Simulation summary

crystal, symmetry, case, lab value, theory, remark, ionization energy [eV]
LaLuO3 (lanthanum lutetium oxide), P21/m, "(010)-oriented surface, 5.6 Å thick layer", -, DFT-r2SCAN, -, 3.89
4H-silicon carbide (10-10), -, H-terminated 8.0 Å slab, -, DFT (LDA), -, 4.99
quartz (silica), P3221, "(0001)-oriented surface, 5.5 Å thick layer", SiO2 (amorphous): ionisation energy 9.4 eV, DFT-PBEsol, -, 8.25
2H-molybdenum ditelluride, -, "sheet, 1-layer-thick film", "MoTe2 (P63/mmc): ionisation energy 4.9 eV ((0001) face, photoemission)", DFT (LDA), -, 5.14
Ga3NAs2 (100), Imm2, 7.6 Å thick layer, -, DFT (LDA), -, 5.35
KBiS2 (potassium bismuth sulfide), R-3m, "(11-20)-oriented surface, 10.4 Å thick layer", -, DFT-HSE06, -, 4.76
GeSi2 (110), C2/m, H-terminated 11.1 Å slab, -, DFT-PBE, -, 4.79
Cd3S2Se, P3m1, "(11-20) surface, 6.4 Å film", -, DFT-HSE06, -, 6.42
indium aluminum gallium phosphide (InAlGa2P4), Cm, "(010)-oriented surface, 4.0 Å thick layer", -, DFT-PBE, -, 5.75
CdSiO3 (cadmium metasilicate), C2/m, "(100)-oriented surface, 6.7 Å thick layer", -, DFT-PBE, -, 6.97
lithium palladium oxide (Li2PdO2), Immm, "(010)-oriented surface, 7.6 Å thick layer", -, revPBE, -, 3.80
β-tin nitride (0001), -, 3.4 Å thick layer, Sn3N4 (Fd-3m): ionisation energy 5.9 eV (film), DFT-PBE, -, 6.07
InGaSeTe, -, "neutral Te vacancy in a sheet, 36-atom cell", -, HSE06@PBE, doubtful, 5.52
3R-MoS2, R3m, "sheet, 3 layers", "MoS2 (2H monolayer, P63/mmc): ionisation energy 6.02 eV (monolayer, UPS)", PBE+D3(BJ), doubtful, 5.31
chalcopyrite copper gallium diselenide (110), -, 10.1 Å thick layer, -, rSCAN, -, 5.41
MnWO4, P2/c, "(001) surface, 5.0 Å film", -, DFT-PBEsol, -, 5.81